Simulation summary

Within optB88-vdW, a (001)-oriented surface of AuGa in No. 62 (film 9.7 angstroms in thickness) (remark: doubtful: it includes the strain energy of another functional's geometry) is found to have an E$_{surf}$ of 0.95 J m-2.

TaO$_2$ in No. 141 was studied in DFT-r2SCAN, where its volume equals 11.8 Å^3/atom. As measured, TaO2 (I41/a) has a volume of 11.31 Å³/atom (diffraction).

A film with its surfaces parallel to the (001) planes of RuCoSi$_2$ (thickness ≈ 9 Å, Ni substituted for the outermost Ru) was studied in DFT-PBE, where its E$_{vac}$ − E$_F$ equals 4.62 eV.

Within PBE+D3(BJ), a 2D form of Al$_3$GaSe$_4$ is found to have a m$_h$* (harmonic average over directions) of 2.916 m₀.